Computed values

GeSi7C2 in Imm2, at 1.5 GPa by r²SCAN → calculated bandgap 0.0 eV
BaSr2Mg3O6 in C2, +3% shear strain between [100] and [010] by vdW-DF2 → calculated bandgap 3.2 eV
Rh2NiPtAl4 in Amm2, at 10 GPa by HSE → calculated bandgap 0.0 eV
beta-WP2, +6.75% shear strain between [001] and [100] by HSEsol → calculated bandgap 0.0 eV [measured: unstrained WP2 (Cmc21): band gap = 0 eV (a metal, no gap)]
C17H22O5S in P1, at 1.5 GPa by HSE06+D3(BJ) → calculated bandgap 4.6 eV
PdSe in P6_3/mmc by rVV10 → calculated bandgap 0.0 eV [measured: PdSe (B34, P42/m): band gap = 0.2 eV (polycrystal, thermal gap, n-type)]
rhombohedral perovskite LaCuO3, +0.5% biaxial strain in the (0001) plane by TASK → calculated bandgap 0.0 eV
Sn9Si7 in P3m1, at 6 GPa by r²SCAN → calculated bandgap 0.0 eV
Zn2InAs2 in I4/mmm by HSE → calculated bandgap 0.0 eV
Ti4ZnRh in P4/nmm, +1.5% uniaxial strain along [110], other dimensions held by GGA-PBEsol → calculated bandgap 0.0 eV
ZnHg4S4Se in P1 by HSE → calculated bandgap 0.7 eV
tetragonal CHN in I4mm, at 1 GPa by M05-2X → calculated bandgap 11.3 eV
Y2CBrCl in P1 by GLLB-SC → calculated bandgap 2.2 eV
hexagonal La2O2S in P-3m1, +1.5% biaxial strain in the (0001) plane by B3PW91 → calculated bandgap 4.5 eV
SnPtS4 in P3m1, -3% biaxial strain in the (0001) plane by GW (G0W0@PBEsol) → calculated bandgap 1.4 eV
CuNbO3 in R-3, on the lattice of MnNbO3 by HSE → calculated bandgap 2.4 eV [measured: unstrained CuNbO3 (monoclinic, C2/m): band gap = 2.0 eV]
Zn2Pb3SnS6 in P3m1 by r²SCAN → calculated bandgap 0.0 eV
C3H3BrN2O3 in P2_1/m by HSEsol → calculated bandgap 4.3 eV
H-type La2Si2O7 in P-1 by WC → calculated bandgap 4.7 eV
AuAg4NiSn2 in Amm2 by EV93 → calculated bandgap 0.0 eV
Ga4Se3S in Cm, Cm order with 50% unlike pairs by PBEsol+D3(BJ) → calculated bandgap 1.1 eV
Sr2CaBr6 in C2/m, +0.75% uniaxial strain along [001] by r2SCAN+D3(BJ) → calculated bandgap 4.9 eV
Cu2HgSiSe4 in Pmn2_1 by r2SCANh → calculated bandgap 0.9 eV
Sc4Ti2N in I4/mmm by HSE → calculated bandgap 0.0 eV